- niobium tungsten molybdenum selenide (NbW$_{2}$MoSe$_{8}$) (Pmm2, orthorhombic), neutral missing selenium atom (VSe) (next to 2 Nb and 1 W), 24-atom cell: PBE+D3(BJ) near-Fermi-level density of states (DOS, window half-width ≈ 0.4 eV) 0.194 states/eV per atom
- Ga$_{5}$P$_{2}$As$_{3}$ (Cm, monoclinic), neutral missing arsenic atom (VAs) (site 1 of 2), 30-atom cell: r2SCAN meta-GGA (remark: doubtful: the moment doesn't fit the electron count, so bands are partly filled on this k-mesh) calculated widest gap in the density of states around E$_{F}$ 0.205 eV, calculated HOMO-LUMO energy gap ΔE$_{HL}$ 0.000 eV [experimental value: undoped GaAs0.6P0.4 (alloy, F-43m): band gap = 1.91 eV (300 K)]